Nb5CrCN5 (space group Pm), Hf substituting for Nb (site 2 of 5), 1 in 10
functional: HISS
remark: not the ground state
max. atomic spin moment ms: 3.133 Bohr magnetons

Al3Ga2N3As2 (space group C2)
functional: PBEsol
Hill shear modulus: 65.95 GPa
Hill Young's modulus EH: 167.9 GPa
maximum zone-centre vibrational frequency of the computational cell: 629.5 cm-1
energy relative to the composition-weighted average of Ga5N3As2 and Al5N3As2 in their C2 forms: 37.79 meV per atom
νH: 0.273
Vickers hardness HV from an empirical formula: 9.959 GPa

Mg5In4Al (space group P4/mmm)
functional: PET-OMat-S (machine-learned potential)
lowest ω_opt(Γ) (< 0 if imaginary): 21.70 cm-1

YSeF (space group Pnma), neutral missing yttrium atom, 24-atom host supercell
functional: PBEsol
remark: doubtful: the cell, or its vacuum, may be too small for this result
avg. 1NN radial relaxation around the defect (+ outward, − inward): 0.108 Å
maximum displacement of a host atom from its unrelaxed position: 0.979 Å

Pt2Co3Rh5Ni6 (space group Fmm2)
functional: r2SCAN
E_f: 0.00 eV per atom

TiS (space group P-6m2), titanium-site scandium, 1 in every 18 substituted
functional: GFN1-xTB (tight binding)
electronic density of states near the Fermi level (within about 0.4 eV): 2.570 states/eV per atom

chalcopyrite CuGaSe2 (space group I-42d)
functional: HSE06
cell volume per atom: 22.1 Å3/atom
experimental value: volume = 21.76 Å³/atom (293 K, diffraction)

Zr2AgAl2 (space group P4/mbm), (1 0 0) facet, slab thickness = 16.6 Å
functional: r2SCAN
electronic density of states near the Fermi level (within about 0.2 eV): 0.507 states/eV per atom

Al5NAs4 (space group Cm), neutral missing aluminum atom (site 5 of 5), pure-element reservoirs, 50-atom supercell
functional: LDA
remark: doubtful: it includes the strain energy of another functional's geometry
E_form: 2.72 eV

Cr2GaC MAX phase (space group P63/mmc), gallium-site arsenic, 1 in every 8 substituted
functional: HSE06
electronic density of states near the Fermi level (within about 0.4 eV): 0.206 states/eV per atom
near-EF spin polarization: -12.02 %
net spin magnetisation per cell: 22.38 Bohr magnetons
max. atomic spin moment ms: 2.270 Bohr magnetons

Sn2Si3 (space group I-4m2), tin-site germanium (site 2 of 3), 1 in every 12 substituted
functional: PBE0-1/3
calculated max. energy gap near EF: 1.622 eV
calculated gap between the highest occupied and lowest unoccupied levels: 1.622 eV

TaTi4C5 (space group I4/m), F substituting for C (next to 2 Ta and 4 Ti), 1 in 15
functional: PBEsol
electronic density of states near the Fermi level (within about 0.4 eV): 0.256 states/eV per atom

CaRuO3 (space group P6322)
functional: HSE06
calculated energy gap: 0.00 eV
experimental value: CaRuO3 (Pnma): band gap = 0 eV (a metal, no gap)

VIr2Zn (space group P4/mmm)
functional: PBEsol
Debye temperature from elastic constants: 364.3 K

ScRh3 (space group Pm-3m), (111) surface, 9.0 Å film
functional: optB88-vdW
electron work function: 4.66 eV

double perovskite MgLa2ZrO6, (0 1 0) facet, slab thickness = 5.8 Å
functional: TM
ionisation energy: 5.11 eV

Mg2Hf2ZnCd3 (space group Fmmm)
functional: PET-OMat-S (machine-learned potential)
cell volume per atom: 20.5 Å3/atom

Zn2STe (space group R3m), (11-20) surface, 8.1 Å film
functional: SCAN
remark: doubtful: it includes the strain energy of another functional's geometry
E_surf: 0.27 J/m^2

NbRu4CuAl4 (space group Amm2), neutral aluminum-on-ruthenium antisite defect (next to 4 Al, 4 Nb and 6 Ru), pure-element reservoirs, 40-atom supercell
functional: PBEsol
E_form: 1.18 eV

CdSbP (space group C2)
functional: r2SCAN
E_f: -0.07 eV per atom

V3Ru4Zn (space group R-3m)
functional: WC
remark: doubtful: it includes the strain energy of another functional's geometry
E_f: -0.32 eV per atom

RuRh4Pt4 (space group I4/mmm)
functional: PET-OMat-S (machine-learned potential)
elastic constant C44: 130.5 GPa
νH: 0.305
longitudinal acoustic velocity (polycrystalline average): 4.913 km/s
S-wave velocity of the polycrystalline material: 2.601 km/s
Debye temperature from elastic constants: 353.3 K

Cs2Li3Br5 (space group C2/m)
functional: r2SCAN
calculated minimum vertical band gap: 5.129 eV

BaIr (space group P63/mmc), iridium-site palladium (site 1 of 2), 1 in every 16 substituted
functional: BEEF-vdW
remark: doubtful: it includes the strain energy of another functional's geometry
ΔE_sub: -0.54 eV

BaMnIrAs2 (space group I-4m2), (1 0 0) facet, slab thickness = 7.9 Å
functional: HSE06
remark: not the ground state
calculated energy gap: 0.00 eV

K3NO3 (space group I4cm), oxygen-site sulfur (6-fold site), 1 in every 12 substituted
functional: PBEsol
ΔE_sub: 0.66 eV

VMo4GeSi2 (space group I4/mcm), (101) surface, 4.3 Å film
functional: r2SCAN
electronic density of states near the Fermi level (within about 0.2 eV): 0.555 states/eV per atom

Ag3PSe4 (space group Pmn21)
functional: PET-MAD-S 1.6 (machine-learned potential)
cell volume per atom: 24.3 Å3/atom

Ca4LaSe5 (space group I4/mmm), (1 1 0) facet, slab thickness = 8.9 Å
functional: r2SCAN
E_surf: 0.48 J/m^2

Sn (space group Pa-3), (1 1 0) facet, slab thickness = 6.4 Å
functional: HSE06
remark: doubtful: the cells may differ in a second way, such as a distortion that only some of them made, so their differences needn't come from the stated change
electron work function: 4.25 eV
experimental value: Sn (A5, I41/amd): work function = 4.31 eV (photoelectric)

Mg2CdZn2Te5 (space group I-4m2), (1 0 0) facet, slab thickness = 8.9 Å
functional: HSE03
remark: doubtful: it includes the strain energy of another functional's geometry
E_surf: 0.28 J/m^2

Ta5Sn (space group Cmmm), (0 1 0) facet, slab thickness = 6.8 Å
functional: HSE06
calculated energy gap: 0.00 eV